SnGe2SiO8 (P2/m), +0.5% biaxial strain in the (001) plane
functional: r2SCAN meta-GGA
calculated direct gap Eg,dir: 2.404 eV

ZrSnGe4Si2O16 (Cm)
functional: LAK
calculated direct gap Eg,dir: 3.165 eV

hexagonal La2O2S (P-3m1)
functional: GW (G0W0@PBE)
calculated direct gap Eg,dir: 5.353 eV

GaS, sheet, +4.5% biaxial strain in its plane
functional: PBE0@PBE
calculated direct gap Eg,dir: 3.039 eV

ordered W0.5Mo0.5O3 (#99), +2% biaxial strain in the (001) plane, other dimensions held
functional: HSE06@PBE
calculated direct gap Eg,dir: 1.772 eV

Pb2GaNbO6 (P4/mmm), -0.5% biaxial strain in the (100) plane
functional: HSE06@PBE
calculated direct gap Eg,dir: 2.659 eV

CuAu-ordered Al0.5Ga0.5As (#115), +3% biaxial strain in the (110) plane, other dimensions held
functional: PBE+D3
calculated direct gap Eg,dir: 0.457 eV

ordered Sn0.2Si0.8C (#156), +0.8% biaxial strain in the (0001) plane
functional: GW (G0W0@PBE)
calculated direct gap Eg,dir: 3.078 eV

GeBi2Te4, sheet
functional: HSE06@PBE
calculated direct gap Eg,dir: 1.496 eV

ordered In0.25Ga0.5Al0.25Se (#156), -2% biaxial strain in the (0001) plane
functional: HSE06@PBE
calculated direct gap Eg,dir: 2.050 eV

GaAlO3 (Cm), at 6 GPa
functional: PBEsol+D3(BJ)
calculated direct gap Eg,dir: 3.515 eV
lab value: GaAlO3 (alloy, R-3c): band gap 6.45 eV (film, XPS energy-loss onset)

magnesium selenide (MgSe) (#186)
functional: DFT-LDA
calculated direct gap Eg,dir: 2.554 eV
lab value: MgSe (zinc blende, F-43m): band gap 4.05 eV (300 K)

ordered Hf0.5Ti0.5S2, sheet, on the lattice of HfTiSe4
functional: HSE06 hybrid DFT
calculated direct gap Eg,dir: 1.653 eV

Lu2TaNbO8 (P2)
functional: DFT (PBE)
calculated direct gap Eg,dir: 3.788 eV

CsZnBr3 (#194)
functional: HSE06@PBE
calculated direct gap Eg,dir: 4.562 eV

cubic hafnium pyrovanadate (#205), +2.4% biaxial strain in the (111) plane, other dimensions held
functional: HSE06 hybrid DFT
calculated direct gap Eg,dir: 3.962 eV

Pb2Si3C5 (C2)
functional: DFT (PBE)
calculated direct gap Eg,dir: 2.010 eV

BaAl2HfO6 (#155)
functional: PBE+U
calculated direct gap Eg,dir: 3.206 eV

wurtzite gallium phosphide (#186)
functional: HSE06 hybrid DFT
calculated direct gap Eg,dir: 2.217 eV
lab value: GaP (P63mc): band gap 2.19 eV (nanostructure, film, 10 K, photoluminescence excitation)

marcasite-type ruthenium diphosphide
functional: DFT (PBEsol)
calculated direct gap Eg,dir: 0.971 eV

Mg2ZnO3 (#164), +1.6% uniaxial strain along [0001]
functional: DFT (PBEsol)
calculated direct gap Eg,dir: 3.030 eV

zinc-blende AlP (F-43m)
functional: HSE06 hybrid DFT
calculated direct gap Eg,dir: 4.209 eV
lab value: smallest direct gap 3.62 eV (experimental value from Madelung's handbook)

ordered LiTa0.5Nb0.5O3 (#146), +1.5% biaxial strain in the (10-10) plane
functional: HSE06@PBE
calculated direct gap Eg,dir: 6.049 eV

ordered Sn0.5Si0.5O2 (#65), +1.5% biaxial strain in the (010) plane
functional: GW (G0W0@PBE)
calculated direct gap Eg,dir: 3.638 eV